{"formula": "CsTlCl3", "sg": "Fm-3m", "case": "-3% biaxial strain in the (001) plane", "experiment": "unstrained CsTlCl3 (perovskite): optical gap 2.5 eV (approximate value)", "xc": "DFT (r2SCAN)", "computed band-gap energy [eV]": 0.89}
{"formula": "Sc2Cd3SnO8", "sg": "Cm", "case": "+3% uniaxial strain along [001], other dimensions held", "xc": "DFT (PBEsol)", "computed band-gap energy [eV]": 0.99}
{"formula": "tin(II) oxide", "case": "free-standing 2D crystal", "xc": "DFT (PBE)", "computed band-gap energy [eV]": 3.09}
{"formula": "CaB6", "sg": "Pm-3m", "case": "-2.25% uniaxial strain along [001], other dimensions held", "experiment": "unstrained CaB6 (cubic hexaboride, Pm-3m): band gap 1.15 eV (single crystal, ARPES combined with RIXS and x-ray absorption)", "xc": "DFT (r2SCAN)", "computed band-gap energy [eV]": 0.00}
{"formula": "2H-tungsten(IV) selenide", "sg": "P6_3/mmc", "case": "+1.6% strain along the [1-100] axis, no transverse cell relaxation", "experiment": "unstrained WSe2 (layer-type, P63/mmc): band gap 1.2 eV", "xc": "GW (G0W0 from PBE)", "computed band-gap energy [eV]": 1.21}
{"formula": "antifluorite sodium monosulfide", "sg": "Fm-3m", "xc": "hybrid DFT (HSE06)", "computed band-gap energy [eV]": 3.37}
{"formula": "La2Al3In", "sg": "Pmm2", "xc": "DFT (LDA)", "computed band-gap energy [eV]": 0.00}
{"formula": "Lu2Si2O7", "sg": "C2/m", "experiment": "optical gap 7.15 eV (10 K, exciton peak in synchrotron VUV luminescence excitation)", "xc": "r2SCAN+rVV10", "computed band-gap energy [eV]": 5.23}
{"formula": "LuMn4Al8", "sg": "I4/mmm", "xc": "DFT (PBE)", "computed band-gap energy [eV]": 0.00}
{"formula": "Co3Fe", "sg": "P-3m1", "case": "on the lattice of Co3Al", "xc": "DFT (PBE)", "computed band-gap energy [eV]": 0.00}
{"formula": "Al2GaN3", "sg": "P3m1", "experiment": "Al2GaN3 (alloy, P63mc): band gap 4.87 eV (film, optical transmittance and reflectance)", "xc": "DFT (PBE)", "computed band-gap energy [eV]": 2.93}
{"formula": "wurtzite MgS", "sg": "P63mc", "case": "-1.6% biaxial strain in the (0001) plane", "xc": "PBE0@PBE", "computed band-gap energy [eV]": 5.34}